First-principles data

When a neutral O-site vacancy (V_{O}) (site 2 of 3) in tantalum(V) oxide (Ta2O5) (No. 65) (28 atoms per supercell) is calculated with DFT-PBEsol, the mean outward relaxation of the nearest neighbours around the defect is 0.056 Å and the maximum host-atom displacement is 0.217 Å.
We ran DFT-PBE on the (110) surface plane of MnCoNi2 (No. 47) (4.1 Å thick film) and found that its calculated energy gap is 0.00 eV.
We ran DFT-PBEsol on the (110) surface plane of thorium (Th) (No. 225) (8.8 Å thick film) and found that its calculated energy gap is 0.00 eV. When bulk Th (Fm-3m) is measured, the band gap is 0 eV (a metal, no gap).
When In2S3 (R-3) is calculated with PET-OMAD-S+D3(BJ) (machine-learned potential), the volume per atom is 22.0 Å³ per atom. Experiment gives In2S3 (R-3c) a volume of 21.83 Å³/atom (diffraction).
We ran rSCAN on a 2D form of tantalum(IV) sulfide (TaS2) (No. 166) (2 monolayers) (remark: doubtful: it includes the strain energy of another functional's geometry) and found that its energy of cleavage is 0.01 J/m^2.
When a Si-on-P substitution (Si_{P}) in boron phosphide (BP) (No. 194) (substitution level 1/18) is calculated with DFT-PBEsol (remark: doubtful), the net magnetic moment of the simulation cell (spin only) is 0.485 Bohr magnetons and the largest local magnetic moment (spin contribution) is 0.049 Bohr magnetons.
We ran WC on rutile vanadium dioxide (No. 136) and found that its electronic DOS in a window of about ±0.4 eV centered on the Fermi energy is 0.540 states/eV per atom, its spin polarization around the Fermi energy is 70.45 % and its largest local magnetic moment (spin contribution) is 0.967 Bohr magnetons.
When full-Heusler MnCo2Sb is calculated with DFT-PBEsol, the total magnetic moment per atom is 1.48 μB per atom.